First-principles data

With PBE, we obtain for Mn2Co4TlGa (#166) an average volume per atom of 12.8 Å³ per atom.
Calculations on ScSi2NbO8 (#119) ((001) biaxial strain, ε = +1.2%) with PBE yield an average volume per atom of 10.8 Å³ per atom.
With PET-OMAD-S (machine-learned potential), we obtain for rock salt AgCl (#225) ((110) biaxial strain, ε = +3%) an average volume per atom of 20.5 Å³ per atom. As measured, unstrained AgCl (Fm-3m) has a volume of 21.33 Å³/atom (diffraction).
With PBE, we obtain for Bi4AsO4Br (#12) (uniaxially strained by -1% along [100]) an average volume per atom of 20.0 Å³ per atom.
With MACE-MPA-0 (machine-learned potential), we obtain for Sc3GaO6 (#155) (R32 ordered phase, 50% dissimilar pairs) an average volume per atom of 11.5 Å³ per atom.
With PBE, we obtain for Zn4SSeTe2 (P3m1) an average volume per atom of 25.6 Å³ per atom.
Calculations on GaAl6P7 (#8) ((010) biaxial strain, ε = -2%) with PBEsol yield an average volume per atom of 19.9 Å³ per atom.
Calculations on MgSnO3 (#221) with PBEsol yield an average volume per atom of 12.7 Å³ per atom.
Calculations on Al5InSb6 (#157) ((0001) biaxial strain, ε = +1%) with LDA yield an average volume per atom of 29.9 Å³ per atom.
With PET-OMat-S+D3(BJ) (machine-learned potential), we obtain for WMoS3Se (P3m1) (-1.5% uniaxial strain along [0001]) an average volume per atom of 17.9 Å³ per atom.
Calculations on alpha-cristobalite GaPO4 with PBEsol yield an average volume per atom of 14.3 Å³ per atom. Experiment gives it a volume of 13.89 Å³/atom (diffraction).
With PBE, we obtain for HfZrCN (#8) an average volume per atom of 12.4 Å³ per atom.
With PET-OMAD-S (machine-learned potential), we obtain for Ta3MoVC5 (R3m) an average volume per atom of 10.4 Å³ per atom.
With optB86b-vdW, we obtain for WAsBr (#187) an average volume per atom of 20.2 Å³ per atom.
With PBE, we obtain for PbSbAsO6 (#149) ((0001) biaxial strain, ε = +1%) an average volume per atom of 14.4 Å³ per atom.
With PBE, we obtain for TiNbRu2 (Fm-3m) an average volume per atom of 15.3 Å³ per atom.